Formula & Symmetry & Case & Theory & Remark & Result & lab value \\
\hline
Pd$_3$PtGe$_2$Si$_2$ & Pm & - & PET-MAD-S 1.6 (machine-learned potential) & - & isotropic shear modulus μ (Hill approximation) 60.66 GPa; E$_{Hill}$ 159.1 GPa; maximum phonon frequency at Γ (simulation cell) 339.4 cm⁻¹; excess enthalpy over a mechanical mixture of Pmc21 Pt$_2$GeSi and Pmc21 Pd$_2$GeSi -15.85 meV/atom & - \\
SnGeN$_2$ & Ima2 & (010) slab, 3.9 Å slab & DFT (PBE) & - & mean nearest-neighbour distance 1.893 angstrom; slab thickness d between the centres of the outermost atoms 2.252 angstrom; shortest nearest-neighbor distance 1.758 angstrom & - \\
YLuSi$_2$O$_7$ & C2 & - & DFT (PBE) & - & formation energy from the elements -3.27 eV per atom & - \\
epsilon-FeSi-type nickel monosilicide & - & (001) slab, 9.0 Å slab & DFT (PBEsol) & doubtful: it includes the strain energy of another functional's geometry & surface energy per unit area 1.34 J m⁻² & - \\
CdZn$_3$Se$_4$ & P-43m & - & r2SCAN+D3(BJ) & doubtful: it includes the strain energy of another functional's geometry & formation energy from the elements -0.78 eV per atom & - \\
Bi2Sb4Te5Se & P3m1 & - & HSE06+D3(BJ) & doubtful: it includes the strain energy of another functional's geometry & excess enthalpy over a mechanical mixture of P3m1 Bi$_6$Te$_5$Se and P3m1 Sb$_6$Te$_5$Se 10.13 meV/atom & - \\
ThGeSe & I4/mmm & neutral germanium-on-selenium antisite (Ge$_\text{Se}$), 30-atom simulation cell, with respect to the elemental phases & r2SCAN meta-GGA & - & E$_f$ 3.33 eV & - \\
SnGeS2Se2 & Pm & sheet, 2 layers & PBE+D3(BJ) & - & mean nearest-neighbour distance 2.525 angstrom; thickness between the outermost atoms 8.900 angstrom; mean interlayer d-spacing 5.868 angstrom & - \\
Sn$_3$CGe$_2$ & P3m1 & (11-20) slab, 4.1 Å slab & DFT-LDA & - & calculated energy band gap 0.35 eV & - \\
Sc$_2$AlN$_3$ & I4/mmm & (110) slab, 11.0 Å slab & r2SCANh & - & calculated energy band gap 1.80 eV & - \\
GaAl$_5$N$_5$P & P3m1 & mercury substituting for aluminum (Hg$_\text{Al}$) (site 2 of 5), on 1 of 15 sublattice sites & DFT (PBEsol) & doubtful: it includes the strain energy of another functional's geometry & substitution energy E$_{sub}$ 4.06 eV & - \\
CrAlB3 & Cm & (010) surface, 8.8 Å film & r2SCAN meta-GGA & doubtful & work function φ 4.36 eV & - \\
Ga8Se5S3 & P3m1 & P substituting for S (site 3 of 3), 1 in 9 & r2SCAN+D3(BJ) & - & unit-cell parameter a 3.703 angstrom; unit cell dimension c 31.41 angstrom; average distance from the impurity site to the 3 nearest atoms 2.320 angstrom; ΔV/V (per-atom volumes) -0.472 % & - \\
RuCoAl$_4$ & R-3m & (11-20) slab, 6.1 Å slab & DFT (PBEsol) & doubtful: it includes the strain energy of another functional's geometry & surface energy per unit area 1.62 J m⁻² & - \\
PdSe2 & Pa-3 & - & DFT (PBE) & - & cell volume per atom 20.5 A^3/atom & PdSe2 (Pbca): volume = 21.20 Å³/atom (diffraction) \\
FeB$_2$ (iron diboride) & Pnma & (100) slab, 11.9 Å slab & DFT (PBEsol) & - & work function φ 5.34 eV & - \\
CdZn5 & P-6m2 & In substituting for Zn (site 3 of 3), 1 in 20 & DFT (PBEsol) & - & D(E) averaged from about 0.4 eV below to about 0.4 eV above E$_F$ 0.301 states/eV per atom & - \\
CoCu & C2/m & (100) slab, 16.4 Å slab & MEAM (force field) & - & surface energy per unit area 1.41 J m⁻² & - \\
Ruddlesden–Popper KLaTiO$_4$ & - & (100) slab, 5.7 Å slab & r2SCAN meta-GGA & doubtful: it includes the strain energy of another functional's geometry & surface energy per unit area 1.02 J m⁻² & - \\
In3AsSb2 & Imm2 & (010) surface, 20.7 Å film & r2SCAN meta-GGA & - & surface energy per unit area 0.44 J m⁻² & - \\
RuIr$_2$NiAl$_4$ & Pmmm & - & DFT (PBEsol) & - & calculated energy band gap 0.00 eV & - \\
2H-molybdenum ditelluride & - & nanosheet, 1-layer-thick film & r2SCAN+rVV10 & doubtful: two programs disagree under rev-vdW-DF2 & harmonic mean of the directional hole effective masses 0.626 m_0 & - \\
Cs$_3$Cu$_2$AuZr$_3$N$_6$ & C222 & - & WC & doubtful: it includes the strain energy of another functional's geometry & formation energy from the elements -0.52 eV per atom & - \\
SnSiO$_4$ & C222$_1$ & (110) slab, 10.2 Å slab & r2SCAN+D3(BJ) & - & electron affinity (EA) 5.76 eV & - \\
KI (potassium iodide) & Fm-3m & (001) slab, 7.2 Å slab & DFT (PBE) & - & IP 5.79 eV & KI (Fm-3m): ionisation energy = 7.3 eV (photoemission threshold) \\
Hf4CN2 & I4/mmm & (100) surface, 6.7 Å film & DFT-LDA & - & D(E) averaged from about 0.2 eV below to about 0.2 eV above E$_F$ 0.465 states/eV per atom & - \\
InGa$_4$As$_4$Sb & R3m & (11-20) slab, 4.1 Å slab & DFT (PBEsol) & - & electron affinity (EA) 3.75 eV & - \\
rock-salt titanium nitride & - & (001) slab, 8.5 Å slab & MEAM (force field) & - & surface energy per unit area 1.77 J m⁻² & - \\
3R-molybdenum diselenide & R3m & nanosheet, 2L & HSE06@PBE & - & calculated energy band gap 1.60 eV & MoSe2 (R3m): optical gap = 1.54 eV (nanostructure, 1 layer, photoluminescence) \\
PbZnS$_2$ & Cm & - & PW91 & - & formation energy from the elements -0.49 eV per atom & - \\
LaIrSi$_3$ & I4mm & (100) slab, 4.3 Å slab & r2SCAN meta-GGA & - & D(E) averaged from about 0.2 eV below to about 0.2 eV above E$_F$ 0.589 states/eV per atom & - \\
hexagonal FeSe & P63/mmc & (10-10) surface, 9.9 Å film & DFT (PBE) & - & mean nearest-neighbour distance 2.440 angstrom; slab thickness d between the centres of the outermost atoms 8.973 angstrom; shortest nearest-neighbor distance 2.274 angstrom & - \\